{"compound": "2H-AgCoO2", "space_group": "P63/mmc", "method": "PET-OMat-S+D3(BJ) (machine-learned potential)", "directionally averaged lattice thermal conductivity κ_L at room temperature [W/(m K)]": 75.38, "κ_ph(300 K) perpendicular to the c axis [W/(m K)]": 92.70, "c-axis lattice thermal conductivity at room temperature [W/(m K)]": 40.76, "directionally averaged lattice thermal conductivity at room temperature without isotope scattering [W/(m K)]": 76.93}
{"compound": "NaNCO", "space_group": "R3m", "system": "-1% biaxial strain in the (0001) plane", "method": "DFT-r2SCAN", "atomic volume [Å^3/atom]": 13.6, "lab value": "unstrained NaNCO (R3m): volume 13.93 Å³/atom (diffraction)"}
{"compound": "B2 PdCu", "space_group": "Pm-3m", "method": "DFT-r2SCAN", "atomic volume [Å^3/atom]": 13.2, "lab value": "volume 13.34 Å³/atom (diffraction)"}
{"compound": "Pd2CuIn", "space_group": "P-6m2", "method": "DFT-PBE", "remark": "doubtful: it includes the strain energy of another functional's geometry", "ΔE_f [eV atom⁻¹]": -0.10}
{"compound": "cubic BAs", "space_group": "F-43m", "method": "DFT-PBEsol", "hole conductivity effective mass (directional harmonic mean) [mₑ]": 0.231, "Hill-averaged shear modulus G_H [GPa]": 128.0, "E_VRH [GPa]": 294.7, "second-order elastic constant C11 [GPa]": 277.0, "second-order elastic constant C12 [GPa]": 72.88, "lab value": "shear modulus 128 GPa (cubic), Young's modulus 388 GPa (cubic, single crystal), C11 291 GPa (single crystal, 295 K, picosecond interferometry), C12 79.5 GPa (cubic, single crystal, 298 K)"}
{"compound": "B4SbP3", "space_group": "P-43m", "method": "DFT (LDA)", "hole conductivity effective mass (directional harmonic mean) [mₑ]": 0.294, "excess enthalpy over a mechanical mixture of F-43m BP and F-43m BSb [meV per atom]": 111.8}
{"compound": "lime (CaO)", "system": "+3% uniaxial strain along [001]", "method": "rigid-ion Morse (force field)", "atomic volume [Å^3/atom]": 13.9, "lab value": "unstrained CaO (Fm-3m): volume 13.92 Å³/atom (298 K, diffraction)"}
{"compound": "LiCu2Zn", "space_group": "Fm-3m", "method": "DFT-r2SCAN", "remark": "doubtful: it includes the strain energy of another functional's geometry", "ΔE_f [eV atom⁻¹]": -0.08}
{"compound": "8H-SiC", "space_group": "P63mc", "system": "started as P63mc (form 2)", "method": "DFT-PBEsol", "remark": "without LO-TO splitting", "ω_max(Γ) [cm-1]": 941, "lab value": "SiC (3C (zinc blende), F-43m): highest zone-centre phonon 797.5 cm⁻¹ (292 K, FTIR reflectance)"}
{"compound": "Li3Sb", "space_group": "Fm-3m", "system": "-0.5% uniaxial strain along [111]", "method": "HSE06@PBE", "calculated energy gap [eV]": 1.20, "lab value": "unstrained Li3Sb (β, Fm-3m): band gap 1.25 eV"}
{"compound": "half-Heusler VFeSb", "system": "at 4 GPa", "method": "DFT-r2SCAN", "atomic volume [Å^3/atom]": 15.5}
{"compound": "rhombohedral BaTiO3", "space_group": "R3m", "system": "+1.5% biaxial strain in the (0001) plane", "method": "TPSS", "calculated minimum vertical band gap [eV]": 3.045, "lab value": "unstrained BaTiO3 (P4mm): smallest direct gap 3.05 eV (298 K, optical absorption)"}
{"compound": "Pb2SnS3", "space_group": "I4/mmm", "method": "DFT (LDA)", "atomic volume [Å^3/atom]": 24.8}
{"compound": "2H-ZnS", "system": "+1.5% biaxial strain in the (0001) plane", "method": "PBE0@PBE", "calculated energy gap [eV]": 4.13, "lab value": "unstrained ZnS (2H, P63mc): band gap 3.91 eV (2 K, gap at Gamma)"}
{"compound": "ScYAl2N4", "space_group": "P4mm", "method": "DFT-PBEsol", "ΔE_f [eV atom⁻¹]": -1.48}
{"compound": "cubic ReO3", "space_group": "Pm-3m", "system": "-2.25% uniaxial strain along [110]", "method": "DFT-r2SCAN", "wavenumber of the lowest-lying optical phonon at the Brillouin zone centre (negative if imaginary) [cm-1]": 355.5}
{"compound": "NiAs-type NiS", "method": "DFT-PBE", "density of states within about 0.2 eV of the Fermi energy [states/eV per atom]": 0.687, "Fermi-surface average of v_F [10⁵ m/s]": 3.221}
{"compound": "ordered Sc0.5Al0.5N", "space_group": "P-4m2", "system": "-0.75% biaxial strain in the (100) plane", "method": "PET-OMat-S (machine-learned potential)", "ΔE vs. the undeformed cell [meV per atom]": 1.356, "average in-plane normal stress (+ tensile, − compressive) [GPa]": -2.343}
{"compound": "fcc Ca", "system": "+1.5% shear strain between [001] and [110]", "method": "DFT-PBEsol", "average distance an electron travels between collisions at room temperature [nm]": 15.91}
{"compound": "half-Heusler MgPtSb", "method": "DFT (LDA)", "atomic volume [Å^3/atom]": 20.2}
{"compound": "NbPd2", "space_group": "Immm", "method": "DFT (LDA)", "density of states within about 0.2 eV of the Fermi energy [states/eV per atom]": 0.592, "Fermi-surface average of v_F [10⁵ m/s]": 5.779}
{"compound": "hcp Y", "space_group": "P63/mmc", "system": "at 1 GPa", "method": "PET-OMAD-S (machine-learned potential)", "bulk modulus [GPa]": 38, "lab value": "Y (P63/mmc) at ambient pressure: bulk modulus 41.2 GPa (CRC Handbook value)"}
{"compound": "B2 ScAg", "space_group": "Pm-3m", "system": "+1% uniaxial strain along [001]", "method": "DFT-PBEsol", "D_calc [g/cc]": 6.555, "mean nearest-neighbour (NN) spacing [Å]": 2.930, "distance from scandium to the closest atom in its first coordination shell [Å]": 2.930, "longest Sc–X distance (X = first-shell neighbor) [Å]": 2.930, "mean transverse normal strain [%]": -0.441}
{"compound": "AlB2N2P", "space_group": "I-4m2", "system": "-1.2% biaxial strain in the (001) plane", "method": "PET-MAD-S 1.6 (machine-learned potential)", "atomic volume [Å^3/atom]": 9.2}